Calculated properties

lanthanum vanadate in P21/c, no. 14, temperature: 900, bands: hse06, carriers: electrons, doping: 19 / AMSET without the carriers' screening of phonons (r2SCAN's bands fitted to HSE06's, with spin-orbit coupling) / n-type Seebeck coefficient S (10¹⁹ cm⁻³, 900 K, AMSET): -622 μV/K / maximum n-type power factor at 900 K (AMSET): 0.7 μW/(cm K²) / (S²σ)_max along the best-performing axis (n-type, T = 900 K, AMSET): 0.8 μW/(cm K²) / AMSET n-type PF_best/PF_worst at 900 K and the optimal doping for the best axis: 1.6 / zT_max (n-type, 900 K, assumed κ_lat): 0.06
Hf3Zn3N in Fd-3m, no. 227 / r2SCAN / lowest zone-center optical phonon frequency: 82 1/cm / highest Γ-point phonon frequency without LO–TO splitting: 567 1/cm
CsTlO2 in R-3m / G₀W₀@r2SCAN (with r2SCAN's spin-orbit coupling added) / computed minimum direct gap minus fundamental gap from G0W0 with spin-orbit coupling: 0.14 eV
Fe5Ga3Ge2 in C2/m, no. 12 / r2SCAN / enthalpy of formation: 0.10 eV/atom
GaAl3 in Pm-3m / r2SCAN+rVV10 / mean atomic volume: 16.1 Å³ per atom
HfV2O6 in C2/m, start: r²SCAN / spin-polarised G₀W₀@r2SCAN / r²SCAN-based G₀W₀ offset of the lowest unoccupied d level above the conduction band edge: 0.00 eV
Nd2Ho2Ir3 in R-3m, no. 166 / r2SCAN / bulk modulus B0: 99 GPa
CdAl4As4S in R3m, no. 160 / r2SCAN / computed Eg: 1.96 eV
orthorhombic magnesium silicon nitride in Pna21, no. 33 / MPB, on r2SCAN with the gap of HSE06 / smallest centre-to-centre separation of a waveguide pair at λ = 1310 nm: 2228 nm
Sr2Au6Ge3 in R-3c, no. 167 / r2SCAN / mean atomic volume: 21.2 Å³ per atom
AcHg2 in P6/mmm, no. 191 / r2SCAN / second-largest principal plasma energy ħω_p as a fraction of the largest: 0.79 / solar absorptance αs (flat surface): 39 % / daylight transmittance at a film thickness of 10 nm: 33 % / −ε1/ε2 at 633 nm: 0.45 / power reflection coefficient at 633 nm: 58 % / difference in %R between polarizations (λ = 633 nm): 3 points
magnesium cyanamide in R-3m, no. 166 / AMSET without the carriers' screening of phonons (r2SCAN's bands fitted to HSE06's, with spin-orbit coupling) / relative contribution of polar optical phonons to hole scattering in the pure crystal at 600 K: 97 % / thermoelectric power factor (PF) anisotropy ratio, best/worst axis, with hole doping optimized for the best axis (AMSET, T = 600 K): 1.2 / maximum p-type power factor along the best axis at 600 K from AMSET: 5.2 μW/(cm K²) / electrical conductivity σ computed with AMSET for 10¹⁹ cm⁻³ hole doping at 600 K: 3 S/cm / μh (p = 10¹⁹ cm⁻³, 600 K, AMSET): 2 cm²/Vs
Sr3MgGeN4 in Pnna / HSE06 / lattice thermal conductivity (LTC) along the highest-LTC direction, HSE06-BTE, 300 K: 3.95 W/(m K)
Sr2GeSe4 in Ama2 / r2SCAN+rVV10 / mean atomic volume: 28.7 Å³ per atom; vs lab value: volume 28.70 Å³/atom (diffraction)
NaAsTeO6 in P-31c, no. 163 / HSE06 / computed Eg: 4.76 eV
Ag2HgSiTe2Se2 in Fmm2, no. 42, no spin / r2SCANh / enthalpy of formation: -0.26 eV/atom
La4Ga6O15 in Ima2, no. 46 / r2SCANh, of the electrons alone, at long wavelengths / n_max − n_min: 0.037 / refraction index: 1.918
Ba2Bi2O2Te3 in C2/m, no. 12 / r2SCANh / computed Eg: 1.85 eV
TlGaSe3 in P21/c, no. 14 / strained cells' stresses (r2SCAN+rVV10) / longitudinal elastic constant supplied to AMSET: 26 GPa
Ca6N3I2Br in P-3m1 / r2SCAN / calculated density: 3.88 g cm⁻³ / formation energy with respect to competing phases: 4 meV per atom / E_coh per atom: 4.02 eV/atom
tungsten sulfoselenide in P-3m1, no. 164 / AMSET without the carriers' screening of phonons (r2SCAN's bands fitted to HSE06's, with spin-orbit coupling) / AMSET thermopower at room temperature for 10¹⁹ cm⁻³ hole doping: 287 μV/K / polar optical phonon scattering rate of holes in the pure crystal at room temperature: 1.1 per ps / relative contribution of polar optical phonons to hole scattering in the pure crystal at room temperature: 26 %
Ta3Ru4Cu in Pmmm, no. 47 / r2SCAN / shear modulus G: 96 GPa / Young's modulus of elasticity: 257 GPa
HoTiTaO6 in P21/c / r2SCANh, of the electrons alone, at long wavelengths / n_max − n_min: 0.089 / refraction index: 2.133
Bi2GeS4 in R-3m, no. 166 / rev-vdW-DF2 / mean atomic volume: 24.4 Å³ per atom
BaCuGe(11-22) in P-6m2, no. 187 / r2SCAN / γ_surf: 0.71 J/m2
lutetium hafnate in C2/m, no. 12 / r2SCAN / magnetic moment per atom: 0.00 μB per atom
ordered Hf0.5Zr0.5Se0.5S2.5 in Pm, no. 6 / rev-vdW-DF2 / calculated density: 4.99 g cm⁻³ / formation energy with respect to competing phases: 6 meV per atom
La2InTe in Cmcm, no. 63, temperature: 300, mass of: La, mass: 45.0 / Boltzmann equation in r2SCAN, with La's mass set to 45 (remark: without scattering by electrons; metallic, and in good metals electrons carry most of the heat; the lattice part leaves out scattering by electrons, so may be too high) / r2SCAN Boltzmann-transport lattice thermal conductivity κ_lat at room temperature, averaged over x, y and z, with the mass of one element artificially changed: 8.70 W/(m K) / largest eigenvalue of κ_lat (r2SCAN, phonon BTE, T = 300 K, one element's mass altered): 11.05 W/(m K) / r2SCAN BTE phonon thermal conductivity κph in the direction of poorest heat conduction at room temperature, with one element assigned a different mass: 4.22 W/(m K) / lattice thermal conductivity anisotropy κ_max/κ_min at room temperature with one element's mass changed (BTE, r2SCAN): 2.62 / κ_lat (avg., isotopically pure, 300 K, r2SCAN-BTE, mass of one element modified): 8.91 W/(m K) / lattice thermal conductivity along the a axis at room temperature from the Boltzmann transport equation in r2SCAN with the atomic mass of one element changed: 10.83 W/(m K)
YCu2Sb2(150) in Cmcm, no. 63 / r2SCAN+rVV10 (remark: perhaps lowered by a distortion) / γ_surf: 1.00 J/m2
antiperovskite La3AlN / r2SCAN / redness minus yellowness (a* − b*): 5.5
La2Pd2Al in C2/c, no. 15 / r2SCAN, with independent particles / Im(ñ) of the film at 193 nm: 1.85 / film refractive index at 193 nm: 1.08 / thickness needed to block 193 nm light to OD 3: 61 nm
Sr2VN3(010) in C2/c, no. 15 / r2SCAN / γ_surf: 0.72 J/m2